compound	symmetry	system	theory	result	expt.
post-perovskite magnesium metagermanate	-	-	rMS-RPBEl	volume 9.4 Å³/atom	MgGeO3 (C2/c): volume 10.88 Å³/atom (293 K, diffraction)
GaPd2Cu	Fm-3m	-	r²SCAN+rVV10	calculated E_g 0.00 eV	-
Mg2YFe2	I4/mmm	-	LAK	volume 20.7 Å³/atom	-
Mg4SSe3	Pm-3m	at 6 GPa	PET-OMAD-S (machine-learned potential)	volume 18.1 Å³/atom	-